Simulation summary

compound  space group  case  lab value  method  mean atomic volume [Å³/atom]
Na3BiO4  P2/c  -  volume = 13.08 Å³/atom (diffraction)  r2SCAN  13.0
ferroelectric sodium nitrite  -  -  volume = 13.00 Å³/atom (30 K, diffraction)  r²SCANh  12.9
orthorhombic barium iodide  -  -  volume = 42.18 Å³/atom (diffraction)  r2SCAN  43.2
rhombohedral K3TeBr  #148  -  -  r2SCAN  47.1
NbI2Cl2  Immm  -  -  r²SCAN+rVV10  30.1
triclinic NbNaOCl4  #1  -  -  rev-vdW-DF2  23.8
Ti2Ir6B  Fm-3m  -  -  PBE  13.9
monoclinic Pa2CoO6  #15  -  -  r²SCAN+U  12.5
LiBaCa3C6N3  R3m  -  -  r2SCAN  13.8
tetragonal MgCu4CaO8  #82  -  -  r2SCAN  10.2
monoclinic Hf2Se3S3  #6  -  -  r²SCAN+rVV10  21.8
rhombohedral W2BaRb2O8  #166  -  -  r2SCAN  18.4
PaGeTe  I4/mmm  -  -  r2SCAN  25.2
tetragonal GaMnRb2O4  #82  -  -  PBE  16.6
cubic Pd3Th3Sb4  #220  -  -  r2SCAN  24.4
rhombohedral CrScF6  #155  -  -  r²SCAN+U  13.2
hexagonal Pb3Pd2CoY3  #189  -  -  r2SCAN  21.8
monoclinic Al3PtNi  #12  -  -  r2SCAN  14.8
monoclinic NaCO3  #14  -  -  r2SCAN  12.6
orthorhombic ScCuBa2S4  #70  -  -  PBE  26.4
orthorhombic MnLiS2  #58  -  -  r²SCAN+rVV10  16.0
tetragonal Re3S2Br5  #79  spin-restricted  -  PBE  36.9
tetragonal TlK2ClF4  #123  -  -  r2SCAN  17.8
orthorhombic FeBaH8  #38  -  -  r2SCAN  9.9